Computed values

PET-OMat-S (machine-learned potential) run on argutite (GeO₂), at 15 GPa finished: average volume per atom = 9.2 Å³ per atom [measured: GeO2 (P42/mnm) at ambient pressure: volume 9.26 Å³/atom (diffraction)]
r2SCAN meta-GGA run on Cr2 N7 Nb4 V1 (C2/m, #12) finished: DOS near E_F (about ±0.4 eV) = 0.382 states/eV per atom, spin polarization around the Fermi energy = 17.06 %, maximum spin magnetic moment on a single atom = 2.263 Bohr magnetons